Computed values

formula & space group & system & functional & remark & result & measured \\
\hline
SrCaO2 & R-3m & - & PET-OMat-S (machine-learned potential) & - & bulk modulus K 92 GPa & - \\
PtTe2 & I4/mmm & - & r2SCAN+rVV10 & - & average volume per atom 26.3 Å³/atom & PtTe2 (P-3m1): volume = 24.43 Å³/atom (diffraction) \\
CuAg4Sn & C2/m & - & r2SCAN+rVV10 & - & mean density of states in a window of roughly ±0.2 eV centred on EF 0.256 states/eV per atom & - \\
NbFeAs & F-43m & - & TASK & - & conduction-band effective mass 0.31 m_e & - \\
In2TiCl6 & C2/m & - & LDA & doubtful & conduction-band effective mass 1.21 m_e & - \\
YPt2Ag & I4/mmm & - & PBEsol & - & bulk modulus K 154 GPa & - \\
scheelite-type ScVO4 & I41/a & -0.75% biaxial strain in the (001) plane & r²SCAN & - & lattice strain perpendicular to the (001) planes 0.723 % & - \\
TaMn4Os & F-43m & - & r²SCAN & - & average volume per atom 12.1 Å³/atom & - \\
Rb2YScSe4 & P2/m & +1.2% uniaxial strain along [001] & r²SCAN & - & a 7.125 Å; unit cell dimension b 4.121 Å; c 8.369 Å; calculated density 4.386 g/cm^3; average nearest-neighbour interatomic distance 2.949 Å; shortest Sc–X distance (X in the first shell) 2.771 Å & - \\
hexagonal Gd2O3 & - & -3.6% biaxial strain in the (10-10) plane, other dimensions held & PBEsol & - & magnetic moment 2.80 μB/atom & - \\
AgCuCdGeSeS3 & P1 & - & HSE06 & - & hole effective mass (harmonic mean over directions) 0.414 m_e; AgCuCdGeSe4–AgCuCdGeS4 mixing energy (I-4 endmembers as reference) 3.044 meV/atom & - \\
MoRu3Si4 & R3 & - & PBEsol & without LO-TO splitting & highest Γ-point phonon frequency 435 1/cm & - \\
LaLu3O6 & Pmn21 & +2% biaxial strain in the (100) plane, other dimensions held & HSE06 & - & computed bandgap energy 3.94 eV & - \\
Hg4CdSeTe4 & R3m & +1.2% shear strain between [11-20] and [0001] & PBEsol & without LO-TO splitting & highest Γ-point phonon frequency 160 1/cm & - \\
B19 VPt & Pmma & +4.5% uniaxial strain along [001], other dimensions held & PET-OMAD-S (machine-learned potential) & without LO-TO splitting & highest Γ-point phonon frequency 233 1/cm & - \\
SrMnCuP2 & I-4m2 & - & r²SCAN & not the ground state; doubtful & single-crystal elastic constant C44 24.23 GPa; Poisson's ratio νH in the Hill approximation 0.289; longitudinal sound velocity vl (polycrystalline) 4.793 km/s; polycrystalline shear wave velocity 2.612 km/s; Debye temperature (elastic) 326.2 K & - \\
CsPbTlCl6 & P312 & - & mBEEF & doubtful & hole effective mass (harmonic mean over directions) 6.398 m_e & - \\
Ba2HfMnO6 & Fm-3m & - & PBEsol & not the ground state & Poisson's ratio νH in the Hill approximation 0.239; longitudinal sound velocity vl (polycrystalline) 6.449 km/s; polycrystalline shear wave velocity 3.778 km/s; Debye temperature (elastic) 533.2 K & - \\
LuMn2O6 & P-31m & - & r²SCAN & - & bulk modulus K 180 GPa & - \\
GaAl4N5 & I-4 & at 10 GPa & r²SCAN & without LO-TO splitting & highest Γ-point phonon frequency 785 1/cm & - \\
LaScTa2O8 & C2 & on the lattice of LaLuTa2O8 & MACE-MPA-0 (machine-learned potential) & without LO-TO splitting & highest Γ-point phonon frequency 758 1/cm & - \\
LuLaO2 & R-3m & - & MS0 & doubtful & mean Fermi speed 4.882 10⁵ m/s & - \\
h-BN & P63/mmc & +1.5% uniaxial strain along [1-100] & r2SCAN+rVV10 & - & lowest Γ-point phonon frequency excluding acoustic modes (imaginary reported as negative) 51.39 1/cm & - \\
ScHfW4 & F-43m & - & PET-OMAD-S (machine-learned potential) & - & average volume per atom 18.0 Å³/atom & - \\